DFT results

Formula  Symmetry  Case  Theory  Atomic volume [Å3/atom]  lab value
ordered LiTa0.5Nb0.5O3  Amm2, orthorhombic  +3% biaxial strain in the (100) plane  DFT (PBE)  15.0  -
rocksalt SiC  Fm-3m, cubic  -  r2SCAN meta-GGA  8.3  SiC (24-layer polytype, R3m): volume 10.37 Å³/atom (diffraction)
PbZnO2  P4mm  -  rev-vdW-DF2  16.4  -
KCrP2O7  C2, monoclinic  -  PET-OMat-S (machine-learned potential)  15.9  -
SbGaSe2Te  Cm, monoclinic  -1% biaxial strain in the (100) plane  PBE+D3(BJ)  25.1  -
TlGaBi2  P4/mmm, tetragonal  -  DFT (PBEsol)  27.6  -
Sb4GaVSe10  Cm, monoclinic  -  DFT (PBE)  29.6  -
GaGe  I-4m2, tetragonal  -  r2SCAN meta-GGA  18.4  -
ZnGaAlO4  Imma, orthorhombic  -  SevenNet-l3i5 (machine-learned potential)  10.3  -
Ag3CuSn4  P-3m1  -  PET-OMat-S (machine-learned potential)  23.0  -
SnWO5  Pm, monoclinic  at 8 GPa  MACE-MPA-0 (machine-learned potential)  13.0  -
TaNb2N3  P-6m2, hexagonal  +2.25% biaxial strain in the (0001) plane  PET-OMat-S (machine-learned potential)  11.5  -
ordered Sc0.6In0.4N  I4/mmm, tetragonal  +1.5% biaxial strain in the (110) plane  DFT (PBEsol)  12.0  -
MnZn3SeTe3  Amm2, orthorhombic  -  PET-OMat-S (machine-learned potential)  28.5  -
TiSi2O6  C2  -  rigid-ion Morse (force field)  14.4  -
ordered Mg0.4Zn0.6O  Cm, monoclinic  -1.2% biaxial strain in the (001) plane  DFT (PBEsol)  11.7  -
Si2GeSn  P-4m2  -  DFT-LDA  23.6  -
TiNbO4  I-4m2  +1.2% biaxial strain in the (001) plane  DFT (PBE)  12.6  -
ordered Sn0.2Si0.8C  R3m, rhombohedral  -  PET-OMAD-S+D3(BJ) (machine-learned potential)  11.2  -
BaFe2Al9  P6/mmm  -1% biaxial strain in the (0001) plane  DFT (PBE)  18.0  -
quartz (SiO2)  P3_221, trigonal  -  MACE-MPA-0 (machine-learned potential)  13.4  volume 12.56 Å³/atom (diffraction)
ZnMnSSe  R3m  -  PET-OMat-S (machine-learned potential)  18.4  -
CdMg2Sn  F-43m, cubic  -  DFT (PBE)  24.6  -
SrGa2Sn  P4/mmm, tetragonal  at 0.5 GPa  DFT (PBE)  24.9  -